Simulation summary

Calculations on ZnPdCu2 [P4/mmm] with WC yield an atomic volume of 12.6 A^3/atom.

With HISS, we obtain for Sn2GePb5 [R3m, #160] an atomic volume of 36.6 A^3/atom.

Calculations on Fe3GaAl2 [P4/mmm, #123] (under biaxial strain of -2.4% in the (001) plane) with AM05 yield an atomic volume of 11.3 A^3/atom.

Calculations on Ba2NCl [R-3m, #166] with AM05 yield an atomic volume of 27.2 A^3/atom.

Calculations on TiCo2Al2 [I4/mmm, #139] (at p = 4 GPa) with PBEsol yield an atomic volume of 12.7 A^3/atom.

With HISS+SOC, we obtain for BaAuAgSn2 [F222, #22] an atomic volume of 26.5 A^3/atom.

With PBEsol+D3, we obtain for AlGa3S4F4 [P3m1] an atomic volume of 18.7 A^3/atom.

With PET-OMat-S (machine-learned potential), we obtain for Nb2Zn [I4/mmm] an atomic volume of 17.2 A^3/atom.

Calculations on ZrTiPd [P4/nmm, #129] with HSE03 yield an atomic volume of 17.9 A^3/atom.

With PBEsol, we obtain for Cs2TeN2 [R-3m] an atomic volume of 34.1 A^3/atom.

With r2SCAN, we obtain for SiGe [P-6m2, #187] (under biaxial strain of +1% in the (0001) plane) an atomic volume of 21.7 A^3/atom.

With r2SCAN, we obtain for ZnInAlSe3S [P1, #1] an atomic volume of 25.2 A^3/atom.

Calculations on MgHgIrCu3 [R3m, #160] with BEEF-vdW yield an atomic volume of 15.7 A^3/atom.

Calculations on V2TaWGe8 [P-1, #2] with PBEsol yield an atomic volume of 14.8 A^3/atom.

Calculations on MgPb4S5 [Immm] with PBEsol yield an atomic volume of 24.2 A^3/atom.

With PBEsol, we obtain for MnCoNi4 [Pmm2, #25] an atomic volume of 10.6 A^3/atom.

Calculations on CaAg2SiSe4 [I222, #23] with LDA (remark: doubtful: it relaxed to a cell whose proportions differ from the given one's by over 8%) yield an atomic volume of 22.7 A^3/atom.

With r²SCAN+rVV10, we obtain for Ag3AlB8 [P6/mmm, #191] an atomic volume of 10.0 A^3/atom.

In experiments on ZrS (P4/nmm), the volume is 19.88 Å³/atom (diffraction). With BLYP, we obtain for zirconium monosulfide (ZrS) [I4_1md, #109] an atomic volume of 18.9 A^3/atom.

With PET-OMAD-S (machine-learned potential), we obtain for Na4CaSb2 [R-3m, #166] an atomic volume of 28.0 A^3/atom.

In experiments on unstrained TiO2 (Pbca), the volume is 10.72 Å³/atom (diffraction). With Buckingham (force field), we obtain for brookite titanium(IV) oxide [Pbca, #61] (uniaxial [001] strain of -0.8%) an atomic volume of 10.5 A^3/atom.

With GAM, we obtain for stannite copper cadmium germanium selenide (under biaxial strain of -3.6% in the (001) plane) an atomic volume of 24.7 A^3/atom.

Calculations on Ag2HgGeS2Te2 [C2, #5] (uniaxial [010] strain of -4.5%) with PBEsol yield an atomic volume of 26.0 A^3/atom.

Calculations on Co7Al [Fm-3m, #225] (uniaxial [001] strain of +1.5%) with HSE06 yield an atomic volume of 11.7 A^3/atom.